formula, symmetry, system, theory, result, observed
MgCd2BeSSe3, Pm, -, r2SCAN+SOC, V/N 24 Å³ per atom, -
BaSr2InO, "P4/mmm, tetragonal", -, SevenNet-0 (machine-learned potential), V/N 30 Å³ per atom, -
Cs2TiSe3, "Cmcm, orthorhombic", +2% biaxial strain in the (010) plane, PBEsol, lowest q = 0 optical phonon frequency ν_opt (minus sign if imaginary) 31.41 cm⁻¹, -
KInS2, "R-3m, rhombohedral", -, r²SCAN, V/N 24 Å³ per atom, KInS2 (C2/c): volume = 27.91 Å³/atom (diffraction)
Sn, "Pm-3n, cubic", -, mBEEF, V/N 27 Å³ per atom, "Sn (I41/amd): volume = 27.06 Å³/atom (298 K, diffraction)"
ScSi2, "P2_1/m, monoclinic", -, MS-PBEl, DOS near E_F (about ±0.4 eV) 0.380 states/eV per atom, -
RbTaF6, "Fm-3m, cubic", -, vdW-DF-C09, V/N 24 Å³ per atom, -
ZrMo2O8, "C2/c, monoclinic", -1.5% uniaxial strain along [001], PBEsol, strain energy 1.386 meV/atom; applied uniaxial stress (σ > 0 for tension) -2.309 GPa, -